Compound, Space group, experiment, Functional, Result
GeO4Ti, Cmmm, -, Boltzmann equation in r2SCAN, "fraction of the phonon thermal conductivity carried by interband tunneling at 300 K (r2SCAN BTE) 2.54 %; κ_L anisotropy (max/min) at 300 K from the r²SCAN phonon BTE 2.14; smallest principal value of the lattice thermal conductivity tensor at 300 K from the Boltzmann transport equation with r²SCAN 12.87 W/(m K); ⟨Γ/ω⟩ (phonon BTE, r2SCAN, 300 K) 2.34 %; direction-averaged lattice contribution to the thermal conductivity at 300 K from Boltzmann transport theory at the r2SCAN level 19.00 W/(m K)"
EuGe4In2Ir4, I-42m, -, Boltzmann equation in r2SCAN, fraction of the phonon thermal conductivity carried by interband tunneling at 300 K (r2SCAN BTE) 5.00 %; r2SCAN average phonon linewidth-to-frequency ratio at 300 K 1.8 %
tin(II) selenide, Pnma, "thermal conductivity 1 W/(m K) (polycrystal, 95% dense, 295 K, laser flash)", Boltzmann equation in r2SCAN+rVV10, "fraction of the phonon thermal conductivity carried by interband tunneling at 300 K (r2SCAN BTE) 4.00 %; smallest principal value of the lattice thermal conductivity tensor at 300 K from the Boltzmann transport equation with r²SCAN 0.93 W/(m K); ⟨Γ/ω⟩ (phonon BTE, r2SCAN, 300 K) 1.80 %; direction-averaged lattice contribution to the thermal conductivity at 300 K from Boltzmann transport theory at the r2SCAN level 1.75 W/(m K)"
Ba5In4Te4S7, Imm2, -, Boltzmann equation in r2SCAN, fraction of the phonon thermal conductivity carried by interband tunneling at 300 K (r2SCAN BTE) 10.33 %; ratio of the largest to the smallest principal lattice thermal conductivity at 300 K calculated with r2SCAN 2.92; smallest principal value of the lattice thermal conductivity tensor at 300 K calculated with the r²SCAN functional 0.66 W/(m K); r2SCAN average phonon linewidth-to-frequency ratio at 300 K 2.3 %; direction-averaged lattice contribution to the thermal conductivity at 300 K from Boltzmann transport theory at the r2SCAN level 1.15 W/(m K)
chromium orthovanadate-III, -, -, Boltzmann equation in r2SCAN, "fraction of the phonon thermal conductivity carried by interband tunneling at 300 K (r2SCAN BTE) 0.80 %; ⟨Γ/ω⟩ (phonon BTE, r2SCAN, 300 K) 0.65 %"
Sr6MgZr(BO3)6, R-3, -, Boltzmann equation in r2SCAN, "fraction of the phonon thermal conductivity carried by interband tunneling at 300 K (r2SCAN BTE) 27.50 %; κ_L anisotropy (max/min) at 300 K from the r²SCAN phonon BTE 1.31; smallest principal value of the lattice thermal conductivity tensor at 300 K from the Boltzmann transport equation with r²SCAN 1.55 W/(m K); ⟨Γ/ω⟩ (phonon BTE, r2SCAN, 300 K) 3.27 %; Tr(κ_L)/3 (r2SCAN, T = 300 K) 1.71 W/(m K)"
La2O4Zn, Pnma, -, Boltzmann equation in r2SCAN, "fraction of the phonon thermal conductivity carried by interband tunneling at 300 K (r2SCAN BTE) 10.12 %; κ_L anisotropy (max/min) at 300 K from the r²SCAN phonon BTE 1.66; smallest principal value of the lattice thermal conductivity tensor at 300 K from the Boltzmann transport equation with r²SCAN 2.72 W/(m K); ⟨Γ/ω⟩ (phonon BTE, r2SCAN, 300 K) 3.38 %; Tr(κ_L)/3 (r2SCAN, T = 300 K) 3.69 W/(m K)"
chalcopyrite AGS, I-42d, thermal conductivity 0.015 W/(cm K) (chalcopyrite), Boltzmann equation in r2SCAN, "fraction of the phonon thermal conductivity carried by interband tunneling at 300 K (r2SCAN BTE) 11.72 %; κ_L anisotropy (max/min) at 300 K from the r²SCAN phonon BTE 1.14; smallest principal value of the lattice thermal conductivity tensor at 300 K from the Boltzmann transport equation with r²SCAN 0.94 W/(m K); ⟨Γ/ω⟩ (phonon BTE, r2SCAN, 300 K) 3.57 %; direction-averaged lattice contribution to the thermal conductivity at 300 K from Boltzmann transport theory at the r2SCAN level 1.03 W/(m K)"
Sr2ZnO3, C2/c, -, Boltzmann equation in r2SCAN, fraction of the phonon thermal conductivity carried by interband tunneling at 300 K (r2SCAN BTE) 26.15 %; ratio of the largest to the smallest principal lattice thermal conductivity at 300 K calculated with r2SCAN 1.38; smallest principal value of the lattice thermal conductivity tensor at 300 K calculated with the r²SCAN functional 1.59 W/(m K); r2SCAN average phonon linewidth-to-frequency ratio at 300 K 4.3 %; direction-averaged lattice contribution to the thermal conductivity at 300 K from Boltzmann transport theory at the r2SCAN level 1.97 W/(m K)
PSb3Sn2Zn2, C2, -, Boltzmann equation in r2SCAN+rVV10, "fraction of the phonon thermal conductivity carried by interband tunneling at 300 K (r2SCAN BTE) 0.58 %; κ_L anisotropy (max/min) at 300 K from the r²SCAN phonon BTE 1.08; smallest principal value of the lattice thermal conductivity tensor at 300 K from the Boltzmann transport equation with r²SCAN 10.17 W/(m K); ⟨Γ/ω⟩ (phonon BTE, r2SCAN, 300 K) 0.79 %; direction-averaged lattice contribution to the thermal conductivity at 300 K from Boltzmann transport theory at the r2SCAN level 10.54 W/(m K)"
Y2Se3, Fddd, -, Boltzmann equation in r2SCAN+rVV10, "fraction of the phonon thermal conductivity carried by interband tunneling at 300 K (r2SCAN BTE) 6.53 %; κ_L anisotropy (max/min) at 300 K from the r²SCAN phonon BTE 1.08; smallest principal value of the lattice thermal conductivity tensor at 300 K from the Boltzmann transport equation with r²SCAN 3.43 W/(m K); ⟨Γ/ω⟩ (phonon BTE, r2SCAN, 300 K) 0.94 %; direction-averaged lattice contribution to the thermal conductivity at 300 K from Boltzmann transport theory at the r2SCAN level 3.54 W/(m K)"
Ba4BrSe3, I4/mmm, -, Boltzmann equation in r2SCAN+rVV10, "fraction of the phonon thermal conductivity carried by interband tunneling at 300 K (r2SCAN BTE) 2.00 %; ⟨Γ/ω⟩ (phonon BTE, r2SCAN, 300 K) 1.10 %"
Bi8Te3, R-3m, -, Boltzmann equation in r2SCAN+rVV10, "fraction of the phonon thermal conductivity carried by interband tunneling at 300 K (r2SCAN BTE) 9.00 %; ⟨Γ/ω⟩ (phonon BTE, r2SCAN, 300 K) 1.40 %"
GeIn2S, I-42d, -, Boltzmann equation in r2SCAN+rVV10, "fraction of the phonon thermal conductivity carried by interband tunneling at 300 K (r2SCAN BTE) 1.48 %; κ_L anisotropy (max/min) at 300 K from the r²SCAN phonon BTE 1.07; smallest principal value of the lattice thermal conductivity tensor at 300 K from the Boltzmann transport equation with r²SCAN 8.00 W/(m K); ⟨Γ/ω⟩ (phonon BTE, r2SCAN, 300 K) 0.88 %; average lattice thermal conductivity at 300 K (r2SCAN+rVV10) 8.38 W/(m K)"
ZnSnSbP, Cc, -, Boltzmann equation in r2SCAN+rVV10, "fraction of the phonon thermal conductivity carried by interband tunneling at 300 K (r2SCAN BTE) 0.00 %; κ_L anisotropy (max/min) at 300 K from the r²SCAN phonon BTE 1.04; smallest principal value of the lattice thermal conductivity tensor at 300 K from the Boltzmann transport equation with r²SCAN 13.20 W/(m K); ⟨Γ/ω⟩ (phonon BTE, r2SCAN, 300 K) 0.50 %; average lattice thermal conductivity at 300 K (r2SCAN+rVV10) 13.4 W/(m K)"
AlSbSeZn, R3m, -, Boltzmann equation in r2SCAN+rVV10, "fraction of the phonon thermal conductivity carried by interband tunneling at 300 K (r2SCAN BTE) 0.82 %; κ_L anisotropy (max/min) at 300 K from the r²SCAN phonon BTE 1.10; smallest principal value of the lattice thermal conductivity tensor at 300 K from the Boltzmann transport equation with r²SCAN 9.03 W/(m K); ⟨Γ/ω⟩ (phonon BTE, r2SCAN, 300 K) 1.33 %; average lattice thermal conductivity at 300 K (r2SCAN+rVV10) 9.34 W/(m K)"